First-principles data

When KAg3S2 (R-3m) is calculated with r²SCAN, the theoretical bandgap energy is 0.0 eV.
When triclinic PbSnCd2PAs3 (#1) (+3% biaxial strain in the (001) plane) is calculated with PET-OMat-S (machine-learned potential), the energy relative to the unstrained structure is 9.059 meV/atom and the mean in-plane stress (negative in compression) is 1.568 GPa.
When rhombohedral Cd2HgS2Se (#160) is calculated with PET-OMAD-S+D3(BJ) (machine-learned potential), the VRH shear modulus G is 14.29 GPa, the aggregate Young's modulus Y (VRH) is 39.82 GPa, the elastic modulus C11 is 82.49 GPa, the elastic modulus C12 is 54.83 GPa, the elastic modulus C13 is 48.04 GPa and the elastic modulus C33 is 92.03 GPa.
We ran GGA-PBEsol on hexagonal CaAgBi intermetallic (#194) and found that its E_form is -0.5 eV per atom.
We ran SG4 on rhombohedral Sb4Te3 (#166) and found that its average volume per atom is 30 Å3/atom.
When cubic hafnium(IV) nitride (#220) (+1.2% uniaxial strain along [111]) is calculated with HSE, the cell parameter a is 6.708 Å, the mass per unit volume is 13.02 g cm⁻³, the mean nearest-neighbour distance is 2.193 Å, the shortest center-to-vertex distance in the Hf coordination polyhedron is 2.193 Å, the d_max from Hf to its first coordination shell is 2.489 Å and the average transverse strain is -0.302 %. When unstrained Hf3N4 (I-43d) is measured, a = 6.701 Å (diffraction). When unstrained Hf3N4 (cubic (c-Hf3N4), I-43d) is measured, the density is 13.06 g/cm³.
We ran CAM-B3LYP on IF5 (Cmc21) (at 2 GPa) and found that its theoretical minimum vertical band gap is 9.444 eV.
We ran GGA-PBEsol on cubic Pb3GeO (#221) and found that its bulk elastic modulus is 63 GPa.
When tetragonal sodium indium aluminum telluride (Na2InAlTe4) (#82) is calculated with WC, the E_form is -0.6 eV per atom.
When tetragonal diplatinum silicide (#139) (+1% uniaxial strain along [110]) is calculated with r²SCAN, the average transverse strain is -0.280 %.
When cubic iron (#225) (+1.5% uniaxial strain along [111], other dimensions held) is calculated with WC (remark: doubtful: differences from other cells or methods may come from unequal k-meshes, smearings or other settings), the net magnetization is 0.4 Bohr magnetons per atom. In experiments on unstrained Fe (Im-3m), the saturation moment per atom is 2.221 μB (extrapolated to 0 K).
When tetragonal CoRbC4O4 (#82) is calculated with HSE, the average volume per atom is 19 Å3/atom. In experiments on CoRbC4O4 (C2/c), the volume is 19.09 Å³/atom (diffraction).